First-principles data

formula  symmetry  theory  remark  result  observed
ordered Rb0.5Na2.5P  Immm, no. 71  r2SCAN+rVV10  -  computed least direct gap 0.29 eV  -
RhSbSe  Pca21  HSE  -  computed least direct gap 1.46 eV; computed band gap with spin-orbit coupling 1.15 eV; computed least direct gap with spin-orbit coupling 1.42 eV  -
AsCl3Sr3  Pm-3m, no. 221  HSE  -  computed least direct gap 2.42 eV; computed band gap with spin-orbit coupling 2.36 eV  -
LiCrPO4  P21/m  HSE  -  computed least direct gap 4.26 eV  -
lithium metatantalate (LiTaO3)  Pnma, no. 62  GW (G0W0 from r2SCAN)  -  computed least direct gap 4.65 eV; quasiparticle weight at valence top 0.76; quasiparticle weight at conduction bottom 0.81; computed band gap with spin-orbit coupling 4.65 eV; computed least direct gap with spin-orbit coupling 4.65 eV  LiTaO3 (R3c): smallest direct gap 4.9 eV (298 K), band gap 4.5 eV (UV absorption edge)
lutetium cobalt oxide perovskite  Pnma, no. 62  HSE  -  computed least direct gap 3.28 eV; computed band gap with spin-orbit coupling 3.21 eV  -
C4H11Br2N  Pnma, no. 62  HSE  -  computed least direct gap 5.51 eV; computed band gap with spin-orbit coupling 5.38 eV; computed least direct gap with spin-orbit coupling 5.38 eV  -
C14H32MgN10O16  P-1, no. 2  HSE  -  computed least direct gap 3.32 eV; computed band gap with spin-orbit coupling 3.32 eV  -
AsCuSe  Pnma, no. 62  HSE  -  computed least direct gap 0.23 eV; computed band gap with spin-orbit coupling 0.09 eV; computed least direct gap with spin-orbit coupling 0.16 eV  -
ZnInAlTe2Se2  P1  HSE  -  computed least direct gap 2.11 eV; computed band gap with spin-orbit coupling 1.96 eV; computed least direct gap with spin-orbit coupling 1.96 eV  -
TlPb2PuCl8  Pmmm  HSE  -  computed least direct gap 3.19 eV  -
ordered FrBr0.8Cl0.2  Immm, no. 71  HSE  -  computed least direct gap 5.01 eV; computed band gap with spin-orbit coupling 4.79 eV; computed least direct gap with spin-orbit coupling 4.90 eV  -
ordered Hg0.25Cd0.75S  Pmn21, no. 31  HSE  -  computed least direct gap 1.75 eV; computed band gap with spin-orbit coupling 1.74 eV; computed least direct gap with spin-orbit coupling 1.74 eV  -
KGaO2  Pbca  HSE  -  computed least direct gap 4.98 eV; computed band gap with spin-orbit coupling 4.98 eV  -
Cl6MgMnRb  C2, no. 5  r2SCAN+U+rVV10  -  computed least direct gap 0.80 eV  -
BeRbS3Tm  Cmcm, no. 63  r²SCAN  4f levels left out  computed least direct gap 3.15 eV  -